How well do first-principles methods describe KMnPO3F3 (P21/c)?

Volume. Calculations give 13.26 Å³/atom with r2SCAN+U. Experiment gives 13.12 Å³/atom (120 K, diffraction).